When palladium (Pd) is calculated with r2SCAN+rVV10, the volume is 14.7 Å³/atom. Experiment gives Pd (Fm-3m) a volume of 14.75 Å³/atom (diffraction). We ran PBE on CsCl-type rhodium aluminide and found that its volume is 13.5 Å³/atom. When tantalum nitride (TaN) in I4_1md, No. 109 is calculated with SevenNet-0 (machine-learned potential), the volume is 11.0 Å³/atom. Experimentally, TaN (P6/mmm) has a volume of 11.31 Å³/atom (diffraction). We ran revPBE+D3(BJ) on beta-silicon nitride in P6_3/m, No. 176 and found that its volume is 10.3 Å³/atom. As measured, Si3N4 (P63/m) has a volume of 10.40 Å³/atom (295 K, diffraction). We ran PBEsol on Ta3Cr2NbC6 in Pmm2 and found that its volume is 10.3 Å³/atom. We ran rev-vdW-DF2 on MnSSe in P2/m, No. 10 and found that its volume is 18.5 Å³/atom. When thallium(I) oxide (Tl2O) in R-3m, No. 166 is calculated with r2SCAN+D4, the volume is 23.1 Å³/atom. In experiments on it, the volume is 22.51 Å³/atom (diffraction). We ran PET-OMat-S (machine-learned potential) on LaY in R3m, No. 160 and found that its volume is 34.8 Å³/atom. When LaRe2SiC in Cmcm, No. 63 is calculated with PET-OMat-S (machine-learned potential), the volume is 16.6 Å³/atom. When ordered Si1.5Ge0.5As2O in P1, No. 1 is calculated with MACE-MPA-0 (machine-learned potential), the volume is 21.5 Å³/atom. When IrCu2Al3 in Cmmm, No. 65 is calculated with PBEsol, the volume is 13.1 Å³/atom. We ran MACE-MPA-0 (machine-learned potential) on GST (Ge2Sb2Te5) in Cm, No. 8 and found that its volume is 32.5 Å³/atom.